Computed values

Task: estimate the PET-OMat-S (machine-learned potential) result for Ag2Mo [Immm].
Answer: bulk modulus 137 GPa

Q: What does vdW-DF-cx give for sphalerite-type CdSe (+1.6% equibiaxial strain in (001))?
A: The calculated band gap is 0.51 eV.
Experiment gives unstrained CdSe (sphalerite, F-43m) a band gap of 1.7 eV (300 K, direct).

Task: estimate the DFT (PBE) result for MoHfN2 [P-6m2].
Answer: density of states within about 0.2 eV of the Fermi level 0.606 states/eV per atom and mean Fermi velocity 2.813 10⁵ m/s

Task: estimate the DFT (PBEsol) result for hcp Mg [P63/mmc].
Answer: volume 22.5 Å³/atom
In experiments on Mg (P63/mmc), the volume is 23.24 Å³/atom (diffraction).

Task: estimate the PET-OMAD-S (machine-learned potential) result for Lu [P63/mmc].
Answer: elastic constant C44 22.02 GPa, Poisson's ratio (Hill average) 0.260, longitudinal speed of sound in a polycrystal 2.792 km/s, transverse speed of sound in a polycrystal 1.590 km/s and elastic Debye temperature 175.3 K
Experimentally, Lu (P63/mmc) has a C44 of 26.79 GPa (hcp, single crystal, 300 K), a Poisson's ratio of 0.261 (hcp, 300 K), a longitudinal speed of sound of 2.765 km/s (293 K), a transverse speed of sound of 1.574 km/s (293 K) and a Debye temperature of 185 K (hcp).

Task: estimate the DFT (PBEsol) result for Sr [Im-3m].
Answer: density of states within about 0.2 eV of the Fermi level 1.129 states/eV per atom, mean Fermi velocity 2.858 10⁵ m/s, Drude plasma energy (mean over directions) 2.555 eV and resistivity times mean free path, ρλ (mean over directions) 30.85 10⁻¹⁶ Ω m²

Task: estimate the DFT (PBEsol) result for ordered ZnS0.5Se0.5 [P3m1] (+0.8% equibiaxial strain in (0001)).
Answer: transverse speed of sound in a polycrystal 2.520 km/s and elastic Debye temperature 304.3 K

Q: What does GLLB-SC give for zinc-blende CdS ((001) biaxial strain, ε_∥ = +2.4%, ε_⊥ = 0)?
A: The mean electron effective mass is 0.16 m_e.
As measured, unstrained CdS (hexagonal, P63mc) has an electron mass of 0.21 m_e.